Simulation summary

## trigonal indium gallium nitride (In2GaN3) (No. 156), neutral Ga vacancy defect (Vac_Ga) (site 2 of 2), 36-atom host supercell
PBEsol results
calculated widest gap in the density of states around EF: 0.294 eV
calculated energy separation between the highest filled and lowest empty states: 0.000 eV

## orthorhombic MgCoGeO4 (No. 74), neutral O vacancy defect (Vac_O) (next to 1 Co, 1 Ge and 2 Mg), 28-atom host supercell
HSE06 results
calculated widest gap in the density of states around EF: 2.301 eV
calculated energy separation between the highest filled and lowest empty states: 2.301 eV
net spin magnetization integrated over the cell: 0.000 μ_B
largest single-site spin moment (m_max): 2.497 μ_B

## aluminum antimonide (AlSb), P at the Sb position (P_Sb), on 1 of 16 sublattice sites
PBE results
calculated widest gap in the density of states around EF: 1.177 eV
calculated energy separation between the highest filled and lowest empty states: 1.177 eV
measured: undoped AlSb (F-43m): band gap = 1.6 eV (300 K)

## WMoS3Te, Ta at the W position (Ta_W) in a sheet, Ta doping level: 25%
HSE06 results
remark: doubtful: the moment doesn't fit the electron count, so bands are partly filled on this k-mesh
calculated widest gap in the density of states around EF: 1.397 eV
calculated energy separation between the highest filled and lowest empty states: 0.000 eV
net spin magnetization integrated over the cell: 0.500 μ_B
largest single-site spin moment (m_max): 0.148 μ_B

## orthorhombic Na4SeSO8 (No. 22)
r²SCAN results
calculated widest gap in the density of states around EF: 4.638 eV
calculated energy separation between the highest filled and lowest empty states: 4.638 eV

## GaAl3N4 (P-43m), C substituting for N, 1 in 16
HSEsol results
calculated widest gap in the density of states around EF: 3.218 eV
calculated energy separation between the highest filled and lowest empty states: 0.000 eV
net spin magnetization integrated over the cell: 1 μ_B
largest single-site spin moment (m_max): 0.291 μ_B
measured: Al0.75Ga0.25N (alloy, wurtzite, P63mc): band gap = 5.25 eV (film, 300 K, deep-UV photoluminescence)

## tetragonal HfSi4C5 (No. 82), neutral interstitial C (C_i), 40-atom host supercell
r²SCAN results
calculated widest gap in the density of states around EF: 0.766 eV
calculated energy separation between the highest filled and lowest empty states: 0.766 eV

## monoclinic hafnium zirconium titanium oxide (HfZrTi2O8) (No. 6), neutral Ti vacancy defect (Vac_Ti) (site 1 of 2), 24-atom host supercell
HSE06 results
remark: doubtful
calculated widest gap in the density of states around EF: 1.985 eV

## rock-salt CsF (Fm-3m), Ba substituting for Cs, 1 in 16
rev-vdW-DF2 results
calculated widest gap in the density of states around EF: 5.060 eV
calculated energy separation between the highest filled and lowest empty states: 0.000 eV
measured: undoped CsF (Fm-3m): band gap = 9.9 eV

## rock-salt calcium selenide (No. 225)
vdW-DF-cx results
calculated widest gap in the density of states around EF: 2.038 eV
calculated energy separation between the highest filled and lowest empty states: 2.038 eV
measured: band gap = 3.85 eV (NaCl structure, 2 K, indirect, X-Gamma)

## orthorhombic gallium aluminum nitride (GaAl2N3) (No. 36), neutral Al antisite on the Ga site (Al_Ga), 48-atom host supercell
WC results
calculated widest gap in the density of states around EF: 3.498 eV
calculated energy separation between the highest filled and lowest empty states: 3.498 eV
measured: GaAl2N3 (alloy, P63mc): band gap = 4.87 eV (film, optical transmittance and reflectance)

## chalcopyrite-type zinc germanium phosphide, Sn at the P position (Sn_P), on 1 of 16 sublattice sites
PBEsol results
calculated widest gap in the density of states around EF: 0.456 eV
calculated energy separation between the highest filled and lowest empty states: 0.000 eV
measured: undoped ZnGeP2 (I-42d): band gap = 2.05 eV (experimental pseudodirect gap quoted from Landolt-Börnstein)

## trigonal GeSi2 (No. 156), neutral Si antisite on the Ge site (Si_Ge) (site 2 of 4), 48-atom host supercell
GFN1-xTB (tight binding) results
calculated widest gap in the density of states around EF: 0.373 eV
calculated energy separation between the highest filled and lowest empty states: 0.373 eV

## monoclinic aluminum carbide (Al4C3) (No. 12), Ge at the Al position (Ge_Al) (site 1 of 2), +1.2% biaxial strain in the (11-20) plane, 1/16 doping
r²SCAN results
calculated widest gap in the density of states around EF: 1.480 eV
calculated energy separation between the highest filled and lowest empty states: 0.000 eV
measured: undoped Al4C3 (R-3m): band gap = 2.3 eV (single crystal, optical absorption)

## rhombohedral lanthanum bismuth oxide (LaBiO3) (No. 161), Pb at the Bi position (Pb_Bi), on 1 of 6 sublattice sites
PBE results
calculated widest gap in the density of states around EF: 2.569 eV
calculated energy separation between the highest filled and lowest empty states: 0.189 eV

## tetragonal ordered Hf0.75Zr0.25O2 (No. 111), Sc at the Hf position (Sc_Hf) (site 2 of 2), on 1 of 6 sublattice sites
HSE06 results
calculated widest gap in the density of states around EF: 5.599 eV
calculated energy separation between the highest filled and lowest empty states: 0.000 eV
largest single-site spin moment (m_max): 0.078 μ_B

## MgZnO2 (P-4m2)
PBE+D3 results
calculated widest gap in the density of states around EF: 2.108 eV
calculated energy separation between the highest filled and lowest empty states: 2.108 eV
measured: Mg0.5Zn0.5O (alloy): band gap = 4.5 eV (film)

## trigonal ordered WS1.5Se0.5 (No. 156), neutral S vacancy defect (Vac_S) (site 1 of 3), 24-atom host supercell
PBE+D3(BJ) results
calculated widest gap in the density of states around EF: 0.217 eV
calculated energy separation between the highest filled and lowest empty states: 0.217 eV

## Hf3S4Se2, As at the S position (As_S) (site 1 of 2) in a sheet, on 1 of 12 sublattice sites
PBE results
calculated widest gap in the density of states around EF: 0.645 eV
calculated energy separation between the highest filled and lowest empty states: 0.000 eV

## tetragonal ordered Ge0.25Si0.75O2 (No. 81), N at the O position (N_O) (next to 2 Si), on 1 of 16 sublattice sites
HSE06@PBE results
remark: doubtful
calculated widest gap in the density of states around EF: 2.906 eV

## rhombohedral indium gallium aluminum oxide (InGa2AlO6) (No. 146), neutral In antisite on the Al site (In_Al), 40-atom host supercell
WC results
calculated widest gap in the density of states around EF: 2.498 eV
calculated energy separation between the highest filled and lowest empty states: 2.498 eV

## spinel cadmium thioaluminate (No. 227), neutral Cd vacancy defect (Vac_Cd), 28-atom host supercell
r²SCAN+rVV10 results
remark: doubtful: the moment doesn't fit the electron count, so bands are partly filled on this k-mesh
calculated widest gap in the density of states around EF: 2.688 eV
calculated energy separation between the highest filled and lowest empty states: 0.000 eV
measured: CdAl2S4 (I-4): optical gap = 3.94 eV (assuming a direct transition, at 85 K, from optical transmittance and reflectance, on a single crystal)

## triclinic TlGa3Ge4Te4 (No. 1)
r²SCAN+rVV10 results
calculated widest gap in the density of states around EF: 0.248 eV
calculated energy separation between the highest filled and lowest empty states: 0.248 eV

## In2AlP3 (P3m1), neutral P vacancy (next to 3 Al and 1 In), 24-atom cell
HSE06 results
calculated widest gap in the density of states around EF: 0.481 eV
calculated energy separation between the highest filled and lowest empty states: 0.000 eV

## SnGeSSe (R3m), neutral Sn vacancy, 28-atom cell
HSE06 results
calculated widest gap in the density of states around EF: 0.571 eV
calculated energy separation between the highest filled and lowest empty states: 0.000 eV

## rhombohedral indium gallium aluminum oxide (InGaAl2O6) (No. 146), Pb at the Ga position (Pb_Ga), on 1 of 4 sublattice sites
PBE results
calculated widest gap in the density of states around EF: 1.349 eV
calculated energy separation between the highest filled and lowest empty states: 0.000 eV

## rhombohedral magnesium zinc oxide (MgZn5O6) (No. 146), neutral O vacancy defect (Vac_O) (site 3 of 4), 24-atom host supercell
PBE0@PBE results
calculated widest gap in the density of states around EF: 2.956 eV
calculated energy separation between the highest filled and lowest empty states: 2.956 eV

## SnSi5C6 (P3m1)
r²SCANh results
calculated widest gap in the density of states around EF: 1.770 eV
calculated energy separation between the highest filled and lowest empty states: 1.770 eV

## cubic beryllium phosphide (Be3P2) (No. 206), Al at the Be position (Al_Be), on 1 of 24 sublattice sites
LDA results
calculated widest gap in the density of states around EF: 0.728 eV
calculated energy separation between the highest filled and lowest empty states: 0.000 eV

## ScTaO4 (Pnc2)
HSE03 results
calculated widest gap in the density of states around EF: 4.903 eV
calculated energy separation between the highest filled and lowest empty states: 4.903 eV

## triclinic ScGaGeSiO7 (No. 1), neutral O vacancy defect (Vac_O) (site 5 of 7), 33-atom host supercell
HSE06 results
calculated widest gap in the density of states around EF: 4.901 eV
calculated energy separation between the highest filled and lowest empty states: 4.901 eV

## alpha-lead(II) oxide, neutral O vacancy defect (Vac_O), biaxially strained by -1.5% in the (001) plane, cell of 32 atoms
PBEsol results
calculated widest gap in the density of states around EF: 0.289 eV
calculated energy separation between the highest filled and lowest empty states: 0.097 eV
measured: undoped PbO (tetragonal alpha-PbO, P4/nmm): band gap = 1.9 eV (optical measurement)